Computed values

Al16Ir7Ti6 (Fm-3m), neutral O_i defect, 29-atom supercell by DFT (r2SCAN) (remark: doubtful) -> electronic DOS in a window of about ±0.4 eV centered on the Fermi energy 0.441 states/eV per atom
ordered W0.5Mo0.5Ge(11-20) (P-6m2), d_slab = 6.3 Å by optB88-vdW -> calculated band gap Eg 0.00 eV
TaAs2 (I4/mmm) by DFT (r2SCAN) -> volume per atom 16.6 Å^3/atom
Na6AsBi(11-20) (P-6m2), d_slab = 7.9 Å by HISS -> CBM depth below vacuum 3.32 eV
A15 PdTi3, Nb_Ti defect, 1 of 24 replaced by DFT-PBEsol -> substitutional energy 0.10 eV
CoIr(11-20) (P-6m2), d_slab = 5.3 Å by r2SCAN+rVV10 -> calculated band gap Eg 0.00 eV
RbKNaCuF6 (F-43m) by DFT (r2SCAN) -> volume per atom 14.1 Å^3/atom
AuY2Si2 (P4/mbm) by DFT (r2SCAN) -> cell length a 6.872 Å, c lattice constant 4.305 Å, ρ_calc 7.040 g cm⁻³, average distance from each atom to its closest neighbor 2.665 Å, minimum interatomic distance 2.392 Å
BaSbO3 (R-3) by evGW0@r2SCAN -> calculated band gap Eg 1.68 eV [measured: BaSbO3 (breathing-distorted cubic perovskite, Fm-3m): smallest direct gap 2.54 eV (powder, 300 K, diffuse reflectance spectroscopy)]
Al2Ni3Co (P4mm), neutral Al_Ni defect (site 1 of 3), 24-site supercell, all Δμ = 0 relative to the elemental phases by DFT-PBEsol -> formation energy E_f -0.31 eV
Ni3P (Cmcm), (001) surface, 6.6 Å film by DFT (r2SCAN) -> surface energy γ 2.11 J/m^2
InCoMn2 (F-43m), Ni_Co defect, 1 of 8 replaced by r2SCAN+rVV10 (remark: doubtful) -> substitutional energy -0.10 eV
SrCaNi3 (P3m1) by WC (remark: doubtful: it includes the strain energy of another functional's geometry) -> E_f -0.08 eV/atom
Al2MgBaSi (Imm2) by PET-OMAD-S (machine-learned potential) -> E_f -0.26 eV/atom
Cu2Ag7(100) (P-1), d_slab = 14.4 Å by hybrid DFT (HSE06) (remark: doubtful: a label or description may not fit the structure that was computed) -> electronic DOS in a window of about ±0.2 eV centered on the Fermi energy 0.219 states/eV per atom
FeYC (P42/mmc) by PBEsol+SOC -> electronic DOS in a window of about ±0.4 eV centered on the Fermi energy 0.804 states/eV per atom, largest on-site spin moment 1.454 Bohr magnetons, largest absolute orbital contribution to an atom's magnetic moment 0.049 Bohr magnetons